{"formula": "Sc2LuS3", "sg": "#164", "xc": "r2SCAN+SOC", "atomic volume [Å3/atom]": 18.2}
{"formula": "GaAl2In2P4As", "sg": "#44", "xc": "r2SCAN", "atomic volume [Å3/atom]": 22.9}
{"formula": "TeAsCl", "sg": "P63mc", "case": "+2.4% uniaxial strain along [1-100]", "xc": "HSE06+D3", "atomic volume [Å3/atom]": 27.1}
{"formula": "Sn2Ge2STe3", "sg": "#160", "xc": "LDA", "atomic volume [Å3/atom]": 26.2}
{"formula": "Ru2FePd5", "sg": "I4/mmm", "xc": "r2SCAN", "remark": "not the ground state; doubtful", "atomic volume [Å3/atom]": 14.4}
{"formula": "SnSrAs", "sg": "#63", "xc": "PBEsol", "atomic volume [Å3/atom]": 28.3}
{"formula": "TaLa2NaS5O", "sg": "#1", "xc": "PBEsol", "atomic volume [Å3/atom]": 21.7}
{"formula": "AlWO4", "sg": "#65", "case": "under biaxial strain of +2% in the (001) plane", "expt.": "unstrained AlWO4 (C2/m): volume = 9.78 Å³/atom (diffraction)", "xc": "r2SCAN", "atomic volume [Å3/atom]": 10.2}
{"formula": "SnGe2", "sg": "#164", "xc": "PET-MAD-S 1.6 (machine-learned potential)", "atomic volume [Å3/atom]": 27.1}
{"formula": "AgPd3ZrHf", "sg": "#44", "xc": "rev-vdW-DF2", "atomic volume [Å3/atom]": 17.5}
{"formula": "Cu6PdGe", "sg": "#187", "xc": "LDA", "atomic volume [Å3/atom]": 11.9}
{"formula": "Al2ZnCuBa2", "sg": "#187", "xc": "optB88-vdW", "atomic volume [Å3/atom]": 29.3}
{"formula": "NaLaRuH6", "sg": "F-43m", "xc": "PBEsol", "atomic volume [Å3/atom]": 10.4}
{"formula": "BiGaF6", "sg": "R-3", "case": "-0.5% biaxial strain in the (11-20) plane", "xc": "LDA", "atomic volume [Å3/atom]": 13.3}
{"formula": "Zn2Cu2MgSr", "sg": "#164", "xc": "HSE06", "atomic volume [Å3/atom]": 20.2}
{"formula": "ZrSeTe", "sg": "#216", "xc": "LDA", "atomic volume [Å3/atom]": 26.9}